First-principles data

crystal & space group & measured & theory & remark & calculated band gap [eV] \\
\hline
LaRu2P2 & I4/mmm & band gap = 0 eV (a metal, no gap) & PBEsol & - & 0.00 \\
MoO₃-II & - & MoO3 (orthorhombic alpha-MoO3, Pnma): band gap = 3.2 eV & HSE06 & - & 3.29 \\
Li2O & P63mc & Li2O (Fm-3m): band gap = 8.0 eV & HSE06 & - & 6.82 \\
YAl(HF₂)₃F₃ & R3 & - & r2SCAN & - & 8.60 \\
Pt5Ga3 & Cmmm & - & PBE & - & 0.00 \\
SrH₃BO₄ & Cc & - & HSE06 & - & 7.10 \\
TlLaHf₂S₆ & Pmn2₁ & - & HSE06 & - & 1.76 \\
RbSm₂CuSe₄ & Cmcm & - & r2SCAN & 4f levels left out & 1.03 \\
RbPb₃O₆ & C2/m & - & r2SCAN & - & 0.00 \\
Sc₄CoC₂O & P6₃/mmc & - & PBEsol & - & 0.00 \\
CaSnN₂ & R3̄m & band gap = 2.3 eV (UV-vis diffuse reflectance) & evGW0 & - & 2.91 \\
MgBeTe₂ & I4̄2d & - & HSE06 & - & 2.90 \\
Ca₂ZrO₄ & Pbam & - & HSE06 & - & 5.47 \\
Lu₂AuO₂F₃ & R3̄m & - & HSE06 & - & 4.01 \\
K₂CoF₆ & Fm3̄m & - & HSE06 & - & 3.99 \\
MgZn₂N₂ & P3̄m1 & - & r2SCANh & - & 1.39 \\